First-principles data

crystal	space group	system	functional	result	experiment
Cr5Al2C3	R-3m	-	r2SCAN meta-GGA	largest atomic moment 1.64 μB; magnetisation 0.00 T; size of the spin polarisation at Fermi level 0.00 %; lead of parallel spins over the best other order -63 meV per magnetic atom	-
Zr₈N₅	P-4m2	-	r²SCAN+rVV10	shear modulus 88 GPa; Young's modulus 231 GPa	-
(100) Rh₅AgZn₆ surface	Immm	-	r2SCAN meta-GGA	work function 4.74 eV	-
Ga₄ZrO₈	C2/m	-	HSE06 hybrid DFT	theoretical least direct gap 4.71 eV; density 5.40 g/cm³; energy above competing phases 31 meV/atom	-
K₂Ba₂Pt	P-3m1	-	r²SCAN+rVV10	density 3.27 g/cm³; energy above competing phases 9 meV/atom; cohesive energy 2.87 eV/atom; states at Fermi level 0.63 per eV per atom	-
Ag4CdGe2S7	Cc	-	HSE06 hybrid DFT	theoretical band gap 1.86 eV	-
Co(SCN)₂	C2/m	-	r²SCAN+U+rVV10	volume 16.5 Å³/atom	volume = 16.72 Å³/atom (300 K, diffraction)
(110) NiSi₂ surface	Fm-3m	no spin	r2SCAN meta-GGA	work function 4.61 eV	NiSi2 (Fm-3m): work function = 5.03 eV
SnGeTe₂	Pm	-	r²SCANh	theoretical band gap 0.49 eV	-
Ca3Ga2Si3O12	Ia-3d	-	HSE06 hybrid DFT	theoretical least direct gap 6.51 eV	-
(102) Ta₅W₃ surface	P4/mmm	-	r2SCAN meta-GGA	work function 4.11 eV	-
Au2SiTeS2	Fmmm	-	DD-RSH-CAM with spin-orbit coupling	theoretical excess of the least direct gap over the band gap by DD-RSH-CAM 0.43 eV	-
Mn2Pd7Sn3	I4/mmm	-	r2SCAN meta-GGA	formation energy -0.51 eV/atom	-
Hf3ZnN	Cmcm	interstitial N	r2SCAN meta-GGA	binding energy of one added N atom 1.97 eV; volume that one added N atom takes up 3.9 Å³; change of the cell's net moment with one N atom added 0.00 μB	-
VCrC	P21212	(101) surface	r2SCAN meta-GGA	surface energy 2.82 J/m2	-
Ag₂CdSnSe₃S	Cm	-	the study of doping limits (r²SCAN+rVV10, against HSE06's band edges)	n-type doping limit below the conduction-band bottom 0.00 eV; p-type doping limit above the valence-band top 0.24 eV	-
orthorhombic Ca₂Sn	-	-	r2SCAN meta-GGA	theoretical band gap 0.31 eV	band gap = 0.9 eV (PbCl2 type)
(11-20) 4H-SiC surface	-	-	r2SCAN meta-GGA	ionization energy 5.60 eV	SiC (phase not stated): ionisation energy = 6.5 eV (approximate value)
Zn₂Ga₂O₅	R3m	-	r2SCAN meta-GGA	density 5.91 g/cm³; energy above competing phases 89 meV/atom; cohesive energy 4.34 eV/atom	-
V₃Te₂	I4/mmm	-	r2SCAN meta-GGA	bulk modulus 37 GPa	-
(11-24) Sc₄TlAl surface	P-6m2	-	r2SCAN meta-GGA	surface energy 1.34 J/m2	-
(130) K₂GeAs₂ surface	Ibam	-	r²SCAN+rVV10	surface energy 0.34 J/m2	-
antiperovskite Ba3SnO	Pm-3m	(211) surface	r²SCAN+rVV10	work function 2.15 eV	-
Fe₃Co	P4/mmm	-	r2SCAN meta-GGA	volume 11.5 Å³/atom	-